{"compound": "Ga2NAs", "space_group": "P3m1, #156", "method": "MACE-MPA-0 (machine-learned potential)", "atomic volume [A^3/atom]": 17.3}
{"compound": "SiC3", "space_group": "P-4m2, #115", "method": "r²SCAN", "atomic volume [A^3/atom]": 8.0}
{"compound": "Hf2NbNiSi4", "space_group": "Pm", "method": "GGA-PBE", "a-axis length [Å]": 5.113, "unit-cell edge length b [Å]": 3.754, "unit-cell parameter c [Å]": 6.615, "ρ [g/cc]": 8.231, "average nearest-neighbor distance [Å]": 2.473, "angle between the a and c axes of the conventional cell [°]": 99.38}
{"compound": "GaAlNb4C2", "space_group": "P-6m2, #187", "system": "(1+1) SL", "method": "PET-OMat-S (machine-learned potential)", "incompressibility [GPa]": 167}
{"compound": "SnZrSe2S2", "space_group": "Cmm2, #35", "system": "(2+2) SL", "method": "GGA-PBEsol", "atomic volume [A^3/atom]": 24.6}
{"compound": "ScLa3", "space_group": "Imm2, #44", "method": "r²SCAN", "theoretical band gap [eV]": 0.00}
{"compound": "CdCl2", "system": "2D sheet, parallel-stacked bilayer, Cl on top of Cd", "method": "PBE+D3(BJ)", "a-axis length [Å]": 3.850, "average nearest-neighbor distance [Å]": 2.653, "thickness between the outermost atoms [Å]": 8.798, "center-to-center interlayer distance [Å]": 5.893}
{"compound": "wurtzite GaN", "method": "GW (G₀W₀@PBE)", "theoretical band gap [eV]": 2.62, "observed": "band gap 3.4 eV (wurtzite, at Γ)"}
{"compound": "Ti2PI", "space_group": "P-6m2, #187", "method": "PW91", "D(E) averaged from about 0.4 eV below to about 0.4 eV above E_F [states/eV per atom]": 0.686}
{"compound": "Al2SeS", "system": "sheet, two layers, parallel, Se over a hollow", "method": "HSEsol", "remark": "doubtful", "valence band maximum below the vacuum level [eV]": 6.39}
{"compound": "fcc Ag", "method": "GGA-PBEsol", "remark": "doubtful", "atomic volume [A^3/atom]": 16.6, "observed": "volume 16.87 Å³/atom (diffraction)"}
{"compound": "Eu2SeTe", "space_group": "P4/mmm, #123", "method": "GGA-PBEsol", "atomic volume [A^3/atom]": 29.6}
{"compound": "HfTe2", "system": "2D sheet", "method": "PBE+D3(BJ)", "theoretical band gap [eV]": 0.00}
{"compound": "WSeS", "space_group": "P-3m1, #164", "system": "(4+4) SL", "method": "PET-OMat-S+D3(BJ) (machine-learned potential)", "incompressibility [GPa]": 59}
{"compound": "WS2", "system": "2D sheet, parallel-stacked bilayer, S on top of W", "method": "rev-vdW-DF2", "remark": "doubtful", "conduction band minimum below the vacuum level [eV]": 4.04}
{"compound": "Co8RuPd", "space_group": "P2/c, #13", "system": "(2+2) SL", "method": "optB86b-vdW", "remark": "doubtful: it includes the strain energy of another functional's geometry", "E_form [eV atom⁻¹]": 0.12}